{"formula": "Co2Cu3Al2", "sg": "R3m", "xc": "GGA-PBE", "magnetic moment [μ_B/atom]": 0.39}
{"formula": "K4PtNiH4", "sg": "P4/mmm", "xc": "MACE-MPA-0+D3(BJ) (machine-learned potential)", "lowest zone-center optical phonon frequency (negative if imaginary) [1/cm]": 32.19}
{"formula": "cubic PdS2", "xc": "GGA-PBE", "average volume per atom [Å3/atom]": 17.6, "measured": "PdS2 (Pbca): volume = 18.99 Å³/atom (diffraction)"}
{"formula": "Pt2GeSi", "sg": "P21/m", "case": "(010)-plane biaxial strain: +1.5%", "xc": "GGA-PBEsol", "near-Fermi-level density of states (DOS, window half-width ≈ 0.2 eV) [states/eV per atom]": 0.257, "strain energy [meV atom⁻¹]": 4.437, "⟨σ_∥⟩ (tension positive) [GPa]": 3.138}
{"formula": "ZnGeO2", "sg": "Cmc21", "xc": "GGA-PBEsol", "enthalpy of formation [eV/atom]": -1.19}
{"formula": "Eu2CdZn", "sg": "P4/mmm", "xc": "GGA-PBEsol", "average volume per atom [Å3/atom]": 26.0}
{"formula": "Sn3Si5Ge8", "sg": "Cm", "case": "Cm chemical order, 54% hetero-pairs", "xc": "PET-OMat-S (machine-learned potential)", "average volume per atom [Å3/atom]": 24.6}
{"formula": "TaCr2", "sg": "P63/mmc", "case": "under 15 GPa", "xc": "GGA-PBEsol", "lattice parameter a [Å]": 4.755, "cell length c [Å]": 7.832, "calculated density [g/cc]": 12.34, "average nearest-neighbor distance ⟨d_NN⟩ [Å]": 2.492, "shortest center-to-vertex distance in the Cr coordination polyhedron [Å]": 2.331, "d_max from Cr to its first coordination shell [Å]": 2.424, "measured": "TaCr2 (C14, P63/mmc) at ambient pressure: density = 11.2 g/cm³; TaCr2 (C14, P63/mmc) at ambient pressure: a = 4.925, c = 8.062 Å"}
{"formula": "MoCo2Al", "sg": "P4/mmm", "xc": "LDA", "near-Fermi-level density of states (DOS, window half-width ≈ 0.2 eV) [states/eV per atom]": 1.120, "average Fermi velocity [10⁵ m/s]": 2.471}
{"formula": "Cd2SbCl", "sg": "R-3m", "case": "on the lattice of Cd2AsCl", "xc": "AM05", "calculated band gap E_g [eV]": 0.00}
{"formula": "Ag3AuCu2Sn2", "sg": "Pm", "xc": "GGA-PBEsol", "near-Fermi-level density of states (DOS, window half-width ≈ 0.2 eV) [states/eV per atom]": 0.266}
{"formula": "Ba2BiTaS6", "sg": "Fm-3m", "xc": "HSE06@PBE", "calculated smallest valence-to-conduction band gap at the same k-point [eV]": 2.185}
{"formula": "MgZnO2", "sg": "P3m1", "xc": "r²SCAN", "remark": "doubtful", "hole conductivity effective mass (directional harmonic mean) [m0]": 0.853}
{"formula": "rocksalt AgBr", "case": "under 4 GPa", "xc": "LDA", "average volume per atom [Å3/atom]": 20.5, "measured": "AgBr (Fm-3m) at ambient pressure: volume = 24.04 Å³/atom (diffraction)"}
{"formula": "TaVO4", "sg": "Pmn21", "xc": "r²SCAN", "remark": "doubtful: it includes the strain energy of another functional's geometry", "enthalpy of formation [eV/atom]": -2.88}
{"formula": "SiGe", "sg": "P63/mmc", "xc": "GFN1-xTB (tight binding)", "near-Fermi-level density of states (DOS, window half-width ≈ 0.2 eV) [states/eV per atom]": 0.463, "average Fermi velocity [10⁵ m/s]": 6.431, "isotropic shear modulus μ (Hill approximation) [GPa]": 33.81, "Young's modulus (Voigt–Reuss–Hill average) [GPa]": 91.55, "total energy with respect to the Cm structure [meV atom⁻¹]": 382.7}